| Compound | Symmetry | System | Method | Remark | Result | observed |
|---|---|---|---|---|---|---|
| cubic antiperovskite Sr3GeO | - | - | r²SCAN+D3(BJ) | - | average volume per atom 25.4 Å3/atom | Sr3GeO (Pnma): volume 25.73 Å³/atom (diffraction) |
| BaCl4 | No. 2 | - | r²SCAN+D3(BJ)-ATM | - | static dielectric constant 9.9 | - |
| A15 Mo3Al | - | - | rSCAN | doubtful: it includes the strain energy of another functional's geometry | ΔEf -0.26 eV per atom | - |
| HfSc2Au | No. 123 | - | r²SCAN+SOC | - | ΔEf -0.42 eV per atom | - |
| TaSi4GeC4 | No. 8 | - | DFT-LDA | doubtful: it includes the strain energy of another functional's geometry | ΔEf 0.14 eV per atom | - |
| Ba4Tl3InSb4 | Cm | - | GGA-PBEsol | - | speed of sound (longitudinal, polycrystalline) 2.861 km s⁻¹; polycrystalline transverse sound velocity 1.608 km s⁻¹; Debye temperature from elastic constants 159.9 K | - |
| CuCd2GaTe4 | No. 121 | - | DFT-LDA | - | ΔEf -0.29 eV per atom | - |
| Cr2IrAu5 | I4/mmm | - | rVV10 | - | magnetization M 0.99 μB/atom | - |
| In2Ga3P4Sb | No. 160 | under biaxial strain of -0.8% in the (0001) plane | r²SCAN | - | unit cell dimension a 4.050 Å; lattice parameter c 50.34 Å; mass per unit volume 4.769 g cm⁻³; avg. NN distance rNN 2.432 Å; minimum first-shell coordination distance d_min of In 2.514 Å; longest In–neighbour distance in the first coordination sphere 2.561 Å | - |
| HfFeIrIn | No. 216 | - | DFT-LDA | - | ΔEf -0.48 eV per atom | - |
| Mg2BC2 | No. 139 | - | RPA@r²SCAN | doubtful: it includes the strain energy of another functional's geometry | mixing energy relative to Mg2C3 and Mg2B3 in the C2/m structure -161.5 meV atom⁻¹ | - |
| LaCuGe2 | No. 166 | - | r²SCAN | without LO-TO splitting | highest Γ-point phonon frequency 197 1/cm | - |